DFT results

| Crystal | Symmetry | Case | Functional | Remark | Result | measured |
|---|---|---|---|---|---|---|
| cubic SrMgAlTaO$_{6}$ | F$\bar{4}$3m, No. 216 | - | r²SCAN | doubtful: it includes the strain energy of another functional's geometry | energy of mixing from Sr2AlTaO6 and Mg2AlTaO6 in the Fm-3m structure 10.41 meV/atom | - |
| rhombohedral ordered In$_{0.5}$Ga$_{0.5}$As$_{0.5}$Sb$_{0.5}$ | R3m, No. 160 | Ga-site Si, 1 in 7 | PBEsol | - | density of states within about 0.4 eV of the Fermi level 0.165 states/eV per atom | - |
| rutile SnO2 | P42/mnm | (100) surface, 12.1 Å film | HSE06@PBE | - | ionization potential 9.32 eV | SnO2 (rutile, P42/mnm): ionisation energy 8.5 eV |
| 1T-TiSe2 | P-3m1 | sheet, 2 layers | PBE+D3(BJ) | - | cleavage energy 0.60 J/m2 | - |